{"compound": "BaCoSiO6", "space_group": "P312", "method": "DFT-PBEsol", "remark": "not the ground state", "average volume per atom [A^3/atom]": 12.7}
{"compound": "Ba6Se3TeS2", "space_group": "C2/m", "system": "-1% (001) biaxial strain", "method": "DFT (r2SCAN)", "average volume per atom [A^3/atom]": 36.2}
{"compound": "In3GaSb4", "space_group": "Pm", "method": "DFT (r2SCAN)", "average volume per atom [A^3/atom]": 33.6}
{"compound": "Ge2SSe3", "space_group": "P-3m1", "method": "rVV10", "average volume per atom [A^3/atom]": 22.9}
{"compound": "AlB2-type yttrium diboride", "space_group": "P6/mmm", "method": "vdW-DF2", "average volume per atom [A^3/atom]": 12.5, "measured": "volume = 12.12 Å³/atom (diffraction)"}
{"compound": "Ca2Co3Au", "space_group": "R-3m", "system": "+1% (10-10) biaxial strain", "method": "CHGNet 0.3.0 (machine-learned potential)", "average volume per atom [A^3/atom]": 17.3}
{"compound": "Pd5Al7", "space_group": "I4mm", "method": "DFT-PBEsol", "average volume per atom [A^3/atom]": 16.4}
{"compound": "TaMoSi", "space_group": "P-62m", "method": "AM05", "average volume per atom [A^3/atom]": 15.0}
{"compound": "Hf2TiSi6", "space_group": "C222", "method": "rMS-RPBEl", "average volume per atom [A^3/atom]": 15.4}
{"compound": "MgGa2Se4 (magnesium gallium selenide)", "space_group": "P-42m", "method": "SCAN+rVV10", "average volume per atom [A^3/atom]": 25.0}
{"compound": "chalcopyrite cadmium tin diarsenide", "system": "+1.6% (110) biaxial strain", "method": "DFT (r2SCAN)", "average volume per atom [A^3/atom]": 29.0}
{"compound": "GaGeSb", "space_group": "R-3m", "method": "MACE-MPA-0 (machine-learned potential)", "average volume per atom [A^3/atom]": 28.0}
{"compound": "YPSe4", "space_group": "P-1", "system": "under 1 GPa", "method": "rVV10", "average volume per atom [A^3/atom]": 26.2}
{"compound": "Cd2Zn5S5Te2", "space_group": "R3m", "method": "r2SCAN+SOC", "average volume per atom [A^3/atom]": 23.7}
{"compound": "TaNbRu6", "space_group": "P4/mmm", "method": "r2SCAN+SOC", "average volume per atom [A^3/atom]": 14.5}
{"compound": "SrPb2Bi", "space_group": "P4/mmm", "system": "-1.6% biaxial strain in the (110) plane", "method": "hybrid DFT (HSE06)", "average volume per atom [A^3/atom]": 31.2}
{"compound": "Nb2Ru", "space_group": "I4/mmm", "method": "hybrid DFT (HSE06)", "average volume per atom [A^3/atom]": 16.3}
{"compound": "MnP-type nickel monosilicide", "space_group": "Pnma", "system": "uniaxially strained by -1% along [001]", "method": "DFT (r2SCAN)", "average volume per atom [A^3/atom]": 11.9, "measured": "unstrained NiSi (Pnma): volume = 12.10 Å³/atom (diffraction)"}
{"compound": "AuGeAs", "space_group": "P3m1", "method": "r2SCAN+rVV10", "average volume per atom [A^3/atom]": 18.9}
{"compound": "ZrTa3Al2C2", "space_group": "P3m1", "method": "r2SCAN+rVV10", "average volume per atom [A^3/atom]": 14.9}
{"compound": "ScPdZnSn", "space_group": "F-43m", "method": "optB86b-vdW", "average volume per atom [A^3/atom]": 17.8}
{"compound": "KAuCl2", "space_group": "P63/mmc", "method": "DFT (r2SCAN)", "average volume per atom [A^3/atom]": 37.7}
{"compound": "Al5P2As2Sb", "space_group": "R3m", "system": "under 3 GPa", "method": "r2SCAN+SOC", "average volume per atom [A^3/atom]": 22.3}
{"compound": "antiperovskite Li3OI", "method": "DFT (r2SCAN)", "average volume per atom [A^3/atom]": 14.0}
{"compound": "ZrMoSe3Te", "space_group": "P3m1", "system": "-1% biaxial strain in the (0001) plane", "method": "DFT (LDA)", "average volume per atom [A^3/atom]": 22.3}
{"compound": "Cd4MgSe5", "space_group": "I-4m2", "method": "PET-OMAD-S (machine-learned potential)", "average volume per atom [A^3/atom]": 27.7}
{"compound": "Ga2S2Se", "space_group": "Cc", "method": "DFT (LDA)", "average volume per atom [A^3/atom]": 21.8}
{"compound": "K2PdO3", "space_group": "C2/m", "method": "DFT (LDA)", "average volume per atom [A^3/atom]": 13.3}
{"compound": "CsNaCdS2", "space_group": "P3m1", "method": "DFT-PBEsol", "average volume per atom [A^3/atom]": 27.7}
{"compound": "CoNi2MgC", "space_group": "P4/mmm", "method": "OFR2", "average volume per atom [A^3/atom]": 10.7}
{"compound": "LaScO3", "space_group": "P-6m2", "method": "WC", "average volume per atom [A^3/atom]": 18.3, "measured": "LaScO3 (Pnma): volume = 13.31 Å³/atom (diffraction)"}
{"compound": "Rb2KTeF", "space_group": "P4/mmm", "method": "DFT (r2SCAN)", "average volume per atom [A^3/atom]": 32.3}